Computed values

We ran r2SCAN+rVV10 on orthorhombic BaZrSe3 (barium zirconium selenide) (Cmc21, #36) and found that its density is 5.47 g/cm³, its energy above competing phases is 74 meV/atom and its cohesive energy is 5.15 eV/atom.

We ran HSE06 on Tl2BiSbO4 (C2) and found that its computed band gap is 1.70 eV.

We ran HSE06 on monoclinic Lu3AlO6 (P21/c, #14) and found that its computed band gap is 6.59 eV.

When hexagonal CsKV2F6 (P63/mmc, #194) is calculated with r2SCAN+U, the volume is 15.9 Å³ per atom.

We ran HSE06 on trigonal Cs2SiF6 (caesium hexafluorosilicate) (P-3m1, #164) and found that its volume is 18.5 Å³ per atom. In the lab, Cs2SiF6 (Fm-3m) shows a volume of 19.52 Å³/atom (diffraction).

When NaHP2O6 (Cc) is calculated with r²SCAN, the computed band gap is 6.16 eV.

We ran r²SCAN on orthorhombic LiGdSiTe4 (Pnma, #62) (remark: the magnetic order is undecided) and found that its net moment is 0.00 μB per atom.

We ran r²SCAN on orthorhombic Cs2SnO3 (cesium stannate) (Cmcm, #63) and found that its volume is 21.4 Å³ per atom.

When orthorhombic Mn2CoGa (Ama2, #40) is calculated with r²SCAN, the volume is 13.2 Å³ per atom.

When monoclinic CsAlTe3 (P21/c, #14) is calculated with r2SCAN+rVV10, the mass that the first step takes up as O2 is 4.4 %.

We ran r²SCAN on orthorhombic SrCa5Pb3 (Imm2, #44) and found that its density is 4.46 g/cm³, its energy above competing phases is 40 meV/atom and its cohesive energy is 2.99 eV/atom.

We ran r²SCAN on rhombohedral LiFePt3O8 (R-3m, #166) and found that its net moment is 0.00 μB per atom.

We ran HSE06 on K2MoBr4F2 (I4/mmm) and found that its computed least direct gap is 1.80 eV.

We ran r²SCAN on alpha-ThSi2-type lanthanum disilicide and found that its density is 4.94 g/cm³, its energy above competing phases is -25 meV/atom and its states at Fermi level is 0.42 per eV per atom. As measured, LaSi2 (I41/amd) has a density of 5 g/cm³ (tetragonal, ThSi2 type).

We ran HSE06 on 2H-zinc(II) sulfide and found that its computed least direct gap is 3.50 eV. In the lab, it shows a band gap of 3.91 eV (2H, 2 K, gap at Gamma).

When BiNbO4 (Cmc21) is calculated with r2SCAN+rVV10, the net moment is 0.00 μB per atom.

We ran r²SCAN on cubic Rh4CuAl3 (Im-3m, #229) and found that its energy of formation is -0.90 eV per atom.

When Cu2TiCl6 (R-3) is calculated with r2SCAN+rVV10, the net moment is 0.00 μB per atom.

We ran r²SCAN on β′-NbRu and found that its energy of formation is -0.23 eV per atom.

We ran r²SCAN on monoclinic hafnium molybdate (C2/c, #15) and found that its net moment is 0.00 μB per atom.

We ran r2SCAN+U on NiPuCl6 (R-3) and found that its largest atomic moment is 3.86 μB and its magnetisation is 0.12 T.

We ran r²SCAN on cubic ScNi4Hg (F-43m, #216) and found that its volume is 13.2 Å³ per atom.

When trigonal Sc3Ta2N4 (P-3m1, #164) is calculated with r²SCAN, the volume is 11.9 Å³ per atom.

We ran PBEsol+DMFT at 600 K, paramagnetic on orthorhombic perovskite lanthanum manganese oxide (double counting: following, kelvin: 600) and found that its gap of the paramagnet by DMFT is 0.0 eV, its paramagnet's largest lasting local moment along one axis by DMFT is 3.9 μB and its largest instantaneous local moment along one axis by DMFT is 4.01 μB. In experiments on LaMnO3 (perovskite, Pnma), the band gap is 1.1 eV (optical measurements).